| Formula | Space group | System | measured | Method | Mean atomic volume [Å³/atom] |
|---|---|---|---|---|---|
| MoAlGe | I4mm | - | - | PET-OMat-S (machine-learned potential) | 15 |
| Cd₂Mg₅S₄Se₃ | R3m | - | - | DFT (PBEsol) | 25 |
| Pb₃SnS₃Se | R3m | - | - | DFT (PBEsol) | 26 |
| MnP-type PdGe | - | (001) in-plane biaxial strain of -3.6% | unstrained PdGe (Pnma): volume 15.75 Å³/atom (diffraction) | BEEF-vdW | 16 |
| Sr4PdAu3 | Pmm2 | +0.75% uniaxial strain along [001] | - | MACE-MPA-0 (machine-learned potential) | 30 |
| MgMoF6 | P63/mmc | - | - | DFT (r2SCAN) | 13 |
| Sr₂HfH₈ | C2/m | - | - | MACE-MPA-0 (machine-learned potential) | 13 |
| CuAlS₂ | P4₂/m | - | CuAlS2 (I-42d): volume 18.38 Å³/atom (diffraction) | DFT (PBEsol) | 22 |
| Ti₅Mo₄Al | P4/mmm | - | - | DFT (PBEsol) | 15 |
| V3RhPt4 | Amm2 | at 12 GPa | - | PET-OMat-S (machine-learned potential) | 14 |
| C₁₈H₁₀Cl₂O₂Te₂ | P-1 | - | - | r2SCAN+rVV10 | 12 |
| AgSc₂AlO₅ | P3m1 | - | - | r2SCAN+rVV10 | 12 |
| Pb₃ZnSe₃Te | Pm | - | - | DFT (PBEsol) | 33 |
| BiAt3 | R-3 | - | - | vdW-DF2 | 52 |
| Mg₃Hg₂Se₅ | R3m | - | - | DFT (r2SCAN) | 28 |
| YScSe | P4/nmm | - | - | DFT (r2SCAN) | 22 |